Simulation summary

cubic europium difluoride, Y_{Eu} center, 25% Y by LDA → density of states within about 0.4 eV of the Fermi level 0.255 states/eV per atom, spin polarisation near the Fermi level 46.09 %, net spin moment of the cell 21.62 μB, largest spin moment on one atom 6.857 μB
InGa₂AlO₆ (No. 8), neutral Liᵢ center, 30-atom cell, from the pure elements by MACE-MPA-0 (machine-learned potential) → defect formation energy -0.64 eV
WMoS₂Te₂ (No. 187) by rev-vdW-DF2 (remark: doubtful) → shear modulus (Hill average) 23.13 GPa, Young's modulus (Hill average) 60.26 GPa, elastic constant C11 128.8 GPa, elastic constant C12 91.32 GPa, elastic constant C13 12.31 GPa, elastic constant C33 53.68 GPa
ordered PbSe₀.₅Te₀.₅ (No. 166), (112̄0) facet, 4.4 Å film by HSE06 → calculated smallest direct gap 1.931 eV; vs experiment: bulk PbSe0.5Te0.5 (alloy, Fm-3m): band gap = 0.3 eV (300 K, optical gap)
HfTiN (No. 65), (100) facet, 10.4 Å film by PBE → work function 2.95 eV
gallium(III) nitride, C_{N} center, 1 in 18 by PBEsol → lattice constant a 3.183 Å, lattice constant c 5.209 Å, mean distance from the doped site to its 4 nearest neighbours 1.952 Å, change in volume per atom 0.603 %
ordered Ge₀.₆₂₅Si₀.₃₇₅ (No. 156), neutral V_{Ge} center (site 2 of 5), 32-atom cell, Si-rich by r2SCAN (remark: doubtful: it includes the strain energy of another functional's geometry) → defect formation energy 3.64 eV
SrPd2Ge2 (I4/mmm), (100) surface, 6.6 Å film by r2SCAN → surface energy 0.98 J/m2
HfZrSe₂Te₂ (No. 10), S_{Te} center, 1 in 8 by r²SCAN+D3(BJ) → density of states within about 0.4 eV of the Fermi level 0.117 states/eV per atom
TaAl3, (100) film, about 8 Å thick, with Pd for the outermost Al by PBE → calculated band gap 0.00 eV
SrCaOsH₆ (No. 216), (110) facet, 10.4 Å film by HSE06@PBE → electron affinity 1.70 eV
HfTaC₂ (No. 166), neutral Ta_{Hf} center, 28-atom cell by PBE → density of states within about 0.4 eV of the Fermi level 0.278 states/eV per atom
beta-nickel monoaluminide, In_{Al} center, 1 in 16 by PET-OMAD-S (machine-learned potential) → substitution energy 1.43 eV
Y2Sc2InN5 (C2/m) by PET-OMat-S (machine-learned potential) → shear modulus (Hill average) 106.0 GPa, Young's modulus (Hill average) 262.0 GPa
cubic vacancy-ordered double perovskite rubidium hexaiodostannate by LDA → bulk modulus 17 GPa
W₂MoSi₆ (No. 21), (001) facet, 6.6 Å film by PET-OMat-S (machine-learned potential) → surface energy 1.82 J/m2
MoGeSi (I4mm), (110) surface, 11.5 Å film by revPBE → density of states within about 0.2 eV of the Fermi level 0.502 states/eV per atom
TiMoC₂ (No. 166), neutral Mo_{Ti} center, 28-atom cell, from the pure elements by PET-OMat-S (machine-learned potential) → defect formation energy 2.36 eV
YSc₂InN₄ (No. 119), neutral V_{N} center (next to 1 In, 3 Sc and 2 Y), 32-atom cell by PBE → mean outward shift of the defect site's first shell of neighbours 0.041 Å, largest shift of a host atom 0.187 Å
Ag₂NiSn (No. 31), (100) facet, 6.8 Å film by SevenNet-l3i5 (machine-learned potential) → surface energy 0.78 J/m2
ordered Ga₀.₅Al₁.₅O₃ (No. 146), neutral V_{Al} center (site 3 of 3), 40-atom cell, from the pure elements by MACE-MPA-0 (machine-learned potential) → defect formation energy 11.93 eV
NbSi₂C₃ (No. 156), neutral V_{Si} center (site 2 of 2), 24-atom cell, from the pure elements by MACE-MPA-0 (machine-learned potential) → defect formation energy 5.61 eV
Ag2Se (P212121), (100) surface, 9.0 Å film by HSE03 → calculated band gap 1.76 eV; vs experiment: bulk Ag2Se (P212121): band gap = 0.07 eV (approximate)
NbNiAl₂ (No. 119) by PBE → energy of formation -0.27 eV/atom
Al (Fm-3m), Si substituting for Al, 1 in 27 by r2SCAN (remark: doubtful: the k-mesh, or the interpolation on it, may be too coarse) → density of states within about 0.4 eV of the Fermi level 0.409 states/eV per atom
W₂ReO₉ (No. 65), neutral V_{O} center (site 3 of 4), 24-atom cell, from the pure elements by PBE → defect formation energy 4.13 eV
aluminum oxide chloride (No. 59) by HSE06@PBE → calculated smallest direct gap 7.629 eV
Pt3PdGe2Si2 (Pm), Al substituting for Ge (next to 2 Ge, 2 Pd and 4 Pt), 25% Al by PBE → density of states within about 0.4 eV of the Fermi level 0.249 states/eV per atom
PtSSe (No. 11), sheet, 2 layers by PBE → ionization energy 5.00 eV
zirconium orthosilicate (No. 216) by SevenNet-l3i5 (machine-learned potential) → energy of formation -2.98 eV/atom; vs experiment: ZrSiO4 (phase not stated): formation enthalpy = -2033.4 kJ/mol (298 K)
CsHClF (No. 46), O_{Cl} center, 1 in 8 by LDA (remark: doubtful: it includes the strain energy of another functional's geometry) → substitution energy 2.22 eV
1T-TaS2 (P-3m1), sheet, 4 layers by PBEsol → work function 5.19 eV; vs experiment: TaS2 (P-3m1): work function = 5.2 eV